With rev-vdW-DF2, we obtain for Y2Se3 (Pnma) (+2% biaxial strain in the (001) plane, other dimensions held) an average nearest-neighbor distance ⟨d$_{NN}$⟩ of 2.930 Å, a minimum distance from Y to its nearest neighbors of 2.902 Å and a maximum distance from Y to its first-shell neighbors of 3.026 Å.

With PET-OMat-S (machine-learned potential), we obtain for MgCuW2O8 (P2) a lowest ω$_{opt}$(Γ) (< 0 if imaginary) of 100.3 1/cm.

With PBE+D3(BJ), we obtain for InGa$_3$Se$_4$ (Cm) (uniaxial strain ∥ [100]: +1.5%) a calculated smallest direct gap of 0.694 eV.

Calculations on CaMn4O8 (R-3m) (+0.5% biaxial strain in the (0001) plane) with DFT (PBEsol) yield a magnetic moment per atom of 0.77 μ_B/atom.

With vdW-DF-C09, we obtain for TaMoS$_3$Se (P3m1) a calculated VBM–CBM gap of 0.00 eV.

Calculations on WMoSe$_4$ (Pmmn) (uniaxial strain ∥ [001]: -4.5%) with PBE+D3(BJ) yield a length of lattice vector a of 3.314 Å, a length of lattice vector b of 12.84 Å, a lattice parameter c of 5.425 Å, a crystal density of 8.571 g/cm^3, an average nearest-neighbor distance ⟨d$_{NN}$⟩ of 2.498 Å and a minimum distance from W to its nearest neighbors of 2.498 Å.

Calculations on Al4NP2As (Amm2) (at 8 GPa) with DFT (PBE) yield a mean atomic volume of 17.1 Å^3/atom.

With PBEsol0, we obtain for SbPbAsO$_6$ (P312) a calculated VBM–CBM gap of 3.84 eV.

Calculations on Sn3SiS8 (P-3m1) with PBE+D3(BJ) yield an electron effective mass of 0.50 mₑ.

With optB88-vdW, we obtain for GeSi$_5$ (P3m1) (biaxial ε$_∥$ = +0.75%, (0001) plane) a lowest ω$_{opt}$(Γ) (< 0 if imaginary) of 87.43 1/cm.

Calculations on PbSi$_3$C$_2$Ge$_2$ (P3m1) with revPBE+D3(BJ) yield a mean density of states in a window of roughly ±0.2 eV centred on E$_F$ of 0.133 states/eV per atom, a G$_{Hill}$ of 49.52 GPa, an isotropic Young's modulus in the Voigt–Reuss–Hill (VRH) scheme of 123.8 GPa, an elastic stiffness constant C$_{11}$ of 135.3 GPa, an elastic stiffness constant C$_{12}$ of 61.64 GPa and an elastic stiffness constant C$_{13}$ of 28.54 GPa.

With PET-MAD-S 1.6 (machine-learned potential), we obtain for Sr$_4$RhSbO$_8$ (C2/m) (uniaxial strain ∥ [010]: +0.75%) an E$_{strain}$ of 0.591 meV atom⁻¹ and an applied uniaxial stress (σ > 0 for tension) of 1.733 GPa.

Calculations on CuMnSb (I$\bar{4}$m2) (uniaxial strain ∥ [100]: -4.5%) with revTPSS yield a magnetic moment per atom of 0.00 μ_B/atom.

With HSE06@PBE, we obtain for GeSi$_2$N$_4$ (R3m) (P = 16 GPa) a calculated VBM–CBM gap of 4.13 eV.

Calculations on Cu$_2$OSe (P$\bar{4}$m2) with DFT (PBEsol) yield a mean density of states in a window of roughly ±0.2 eV centred on E$_F$ of 0.438 states/eV per atom and a Fermi velocity averaged over the Fermi surface of 4.736 10⁵ m/s.

Calculations on LaTiO3 (P-3m1) (at 5 GPa) with DFT (PBE) yield a relative volume change of -3.665 %.

Calculations on MoSiC$_2$ (P6$_3$mc) with DFT (PBEsol) yield a formation enthalpy of 0.31 eV/atom.

Calculations on LaInN$_2$ (P4/mmm) with PBEsol+D3 yield a calculated VBM–CBM gap of 0.00 eV.

Calculations on SnPtS$_4$ (C2/m) (ε = +3% along [001], all other strain components zero) with PBE+D3(BJ) yield a harmonic mean of the directional hole effective masses of 0.860 mₑ, an E$_{strain}$ of 8.440 meV atom⁻¹ and an applied uniaxial stress (σ > 0 for tension) of 4.334 GPa.

Calculations on TaGa (P4/mmm) with PW91 yield a mean atomic volume of 16.8 Å^3/atom.

Calculations on Cs$_3$LuCl$_3$Br$_3$ (R3m) (P = 1 GPa) with DFT (PBEsol) yield a relative volume change of -7.401 %.

With vdW-DF-cx, we obtain for bismuth monotelluride (R$\bar{3}$m) (biaxial ε$_∥$ = -1%, (0001) plane) a mean atomic volume of 33.0 Å^3/atom. Measurements on unstrained BiTe (P-3m1) find a volume of 33.94 Å³/atom (diffraction).

With DFT (PBEsol), we obtain for TaNbO$_4$ (Pmmm) (uniaxial strain ∥ [010]: -0.5%) a mean atomic volume of 11.6 Å^3/atom.

With MACE-MPA-0 (machine-learned potential), we obtain for IrCo$_2$ (P$\bar{3}$m1) (remark: not the ground state) a formation enthalpy of 0.08 eV/atom.